{"formula": "N", "sg": "C2/m", "case": "at 0.5 GPa", "xc": "GLLB-SC", "computed energy gap [eV]": 11.18, "experiment": "N2 (Pa-3): optical gap = 8.5 eV (film, 6 K, VUV absorption)"}
{"formula": "HfTi2Cr2N5", "sg": "R3m", "case": "ε_biax = +0.8% in the (0001) plane", "xc": "DFT (PBEsol)", "computed energy gap [eV]": 0.00}
{"formula": "Ag5Mg3", "sg": "C2/m", "xc": "DFT (r2SCAN)", "density of states N(E) averaged over approximately E_F ± 0.2 eV [states/eV per atom]": 0.278}
{"formula": "stillwellite-type strontium borophosphate", "sg": "P3_221", "xc": "LC-ωPBE", "onset of the high-absorption region (α ≥ 10/μm) [eV]": 14.93, "R at 589 nm [%]": 3.687, "refractive index at 589 nm": 1.475, "optical constant k at λ = 589 nm": 0.000, "refractive index at 193 nm": 1.512, "optical constant k at λ = 193 nm": 0.000}
{"formula": "Ca2AuO2Cl", "sg": "R-3m", "case": "ε_biax = -2% in the (0001) plane", "xc": "MS0", "remark": "doubtful", "reciprocal of the direction-averaged inverse hole effective mass [m_e]": 0.754}
{"formula": "Mg2Al2Se5", "sg": "P-3m1", "case": "shear strain of +4.5% between the [1-100] and [0001] directions", "xc": "DFT (r2SCAN)", "electron effective mass [m_e]": 0.21}
{"formula": "Ti4Si2SnPb", "sg": "P2/m", "xc": "hybrid DFT (HSE06)", "density of states N(E) averaged over approximately E_F ± 0.2 eV [states/eV per atom]": 0.493, "G_H [GPa]": 28.04, "VRH Young's modulus [GPa]": 77.12, "Poisson's ratio ν_H in the Hill approximation": 0.375, "longitudinal wave speed c_L in a polycrystal [km/s]": 4.702, "isotropic aggregate V_S [km/s]": 2.101}
{"formula": "SbAlCl6", "sg": "C2/m", "case": "ε_biax = +0.5% in the (010) plane", "xc": "GW (G0W0@r²SCAN)", "computed minimum direct band gap [eV]": 6.135}
{"formula": "Ti2WPt3", "sg": "P3m1", "case": "pressure: 3 GPa", "xc": "r²SCAN-L", "remark": "doubtful: the average over energy may be far from the value at the Fermi level itself, and can even change the other way", "density of states N(E) averaged over approximately E_F ± 0.2 eV [states/eV per atom]": 0.846}
{"formula": "InGaMgO4", "sg": "R3m", "xc": "DFT (LDA)", "remark": "doubtful: it includes the strain energy of another functional's geometry", "enthalpy of formation [eV/atom]": -2.22}
{"formula": "Hf2PdNi3Al2", "sg": "P3m1", "case": "-1.5% strain applied along the [11-20] axis", "xc": "DFT (r2SCAN)", "volume per atom [Å^3/atom]": 14.7}
{"formula": "Ag2TlO4", "sg": "I4_1/a", "xc": "DFT (r2SCAN)", "computed energy gap [eV]": 0.00}
{"formula": "BaBiO3", "sg": "Pm-3m", "xc": "TM", "density of states N(E) averaged over approximately E_F ± 0.2 eV [states/eV per atom]": 0.162}
{"formula": "Sn3Te4", "sg": "C2/m", "xc": "hybrid DFT (HSE06)", "density of states N(E) averaged over approximately E_F ± 0.2 eV [states/eV per atom]": 0.421}
{"formula": "Na4Y2ScInS8", "sg": "C2/m", "case": "on the lattice of Na4Y2ScInSe8", "xc": "DFT (r2SCAN)", "electron effective mass [m_e]": 0.31}
{"formula": "ordered CsTe0.75Se0.25", "sg": "Pm", "xc": "TASK", "median optical transition energy E_med [eV]": 6.874}